Computed values

## Ag1 La5 Mg4 (#123), Cu-on-Ag substitution (CuAg), 1/4 substitution
HSE06 hybrid DFT results
substitution energy: 0.39 eV

## MgTe2 (Pnnm), (010) surface, 7.0 Å film
HISS+SOC results
VBM depth below vacuum: 5.47 eV

## (010) Ba2 Ga1 Mg2 surface (#15), 11.1 Å slab
DFT (PBEsol) results
work function Φ: 2.99 eV

## FeAl (Imma)
r2SCAN meta-GGA results
length of lattice vector a: 3.134 angstrom
b-axis lattice constant: 4.011 angstrom
c lattice constant: 8.094 angstrom
ρ: 5.406 g cm⁻³
mean nearest-neighbor separation: 2.475 angstrom
shortest interatomic distance: 2.397 angstrom
experiment: FeAl (Pm-3m): density = 5.6 g/cm³

## Al1 Ba2 Nb1 O6 (#225), Mo-on-Nb substitution (MoNb), 1/4 substitution
TM results
net magnetic moment of the simulation cell (spin only): 0.997 μB
largest local magnetic moment (spin contribution): 0.766 μB

## hexagonal ZrO (#189), Li-on-Zr substitution (LiZr) (3-fold site), 1/18 substitution
r2SCAN meta-GGA results
near-Fermi-level density of states (DOS, window half-width ≈ 0.4 eV): 0.237 states/eV per atom

## Zn4SSe3 (P-43m), Cl substituting for S, 1 in 4
HSE06 hybrid DFT results
theoretical largest gap near E_F: 2.421 eV
theoretical energy separation between the highest filled and lowest empty states: 0.000 eV

## (010) B2 Ba2 Ni1 O6 surface (#12), 7.9 Å slab
PBEsol+DMFT results
largest long-lived d-shell local moment in the paramagnetic state: 1.887 μB
max. instantaneous d moment: 1.919 μB

## (112̄0) ordered PbSe₀.₅Te₀.₅ surface (#160), 6.5 Å slab
HSE06 hybrid DFT results
theoretical minimum vertical band gap: 1.586 eV
experiment: bulk PbSe0.5Te0.5 (alloy, Fm-3m): band gap = 0.3 eV (300 K, optical gap)

## La1 Mg1 Sn1 (#139), neutral interstitial O atom (Oᵢ), 30-atom simulation cell, with respect to the elemental phases
r2SCAN meta-GGA results
E_form: -5.03 eV

## AlB2 (P6/mmm), (10-11) surface, 6.1 Å film
HSE06 hybrid DFT results
theoretical bandgap energy: 0.00 eV

## AuAg2Sn4 (C2/m), (001) surface, 11.0 Å film
DFT (PBEsol) results
remark: doubtful
near-Fermi-level density of states (DOS, window half-width ≈ 0.2 eV): 0.401 states/eV per atom

## ordered Zn₀.₅Cd₀.₅Se₂ (#14)
MACE-MPA-0 (machine-learned potential) results
aggregate shear-wave velocity V_S: 1.837 km s⁻¹
Debye temperature from elastic constants: 213.4 K

## (112̄0) K1 Sb1 Zn1 surface (#194), 6.7 Å slab
r2SCAN meta-GGA results
VBM depth below vacuum: 4.05 eV

## V4MoRh5 (P4/mmm), Ti substituting for V (site 1 of 2), 12.5% Ti
AM05 results
near-Fermi-level density of states (DOS, window half-width ≈ 0.4 eV): 1.061 states/eV per atom

## Br6 Cs2 Mg1 Sr1 (#225)
DD-r2SCANH results
theoretical largest gap near E_F: 7.047 eV
theoretical energy separation between the highest filled and lowest empty states: 7.047 eV

## LiMnIrO6 (P312), (11-20) surface, 5.0 Å film
r2SCAN meta-GGA results
mean nearest-neighbor separation: 1.765 angstrom
film thickness measured between the outermost atomic centers: 5.999 angstrom
shortest interatomic distance: 1.623 angstrom

## O3 Os1 Pb1 (#141), neutral Os interstitial (Osᵢ), 40-atom simulation cell, with respect to the elemental phases
BEEF-vdW results
remark: doubtful: it includes the strain energy of another functional's geometry
E_form: 4.94 eV

## (100) Sc5 Si1 Te4 surface (#87), 4.5 Å slab
HSE06 hybrid DFT results
work function Φ: 3.51 eV

## delafossite CuAlO₂ (#166), Zn-on-Al substitution (ZnAl), 1/7 substitution
DFT (PBEsol) results
net magnetic moment of the simulation cell (spin only): 1 μB
largest local magnetic moment (spin contribution): 0.117 μB

## Au1 Ga2 Pd2 (#127)
PET-OMat-S (machine-learned potential) results
polycrystalline shear modulus in the Voigt-Reuss-Hill approximation: 33.81 GPa
Hill-averaged Young's modulus: 93.38 GPa
elastic stiffness coefficient c11: 169.3 GPa
elastic stiffness coefficient c12: 107.4 GPa
elastic stiffness coefficient c13: 117.9 GPa
elastic stiffness coefficient c33: 152.7 GPa

## Cr2 Mn1 O8 (#147), sheet, 2-layer-thick film
DFT-LDA results
net magnetic moment μ: 0.27 μ_B/atom

## La2AuGe (Fm-3m), (110) surface, 10.5 Å film
r2SCAN+SOC results
remark: doubtful: it includes the strain energy of another functional's geometry
surface energy per unit area: 0.76 J/m²

## Ga8 N7 P1 (#8), neutral vacancy on the N sublattice (VN) (site 4 of 5), 32-atom simulation cell, with respect to the elemental phases
r2SCAN+rVV10 results
E_form: 3.25 eV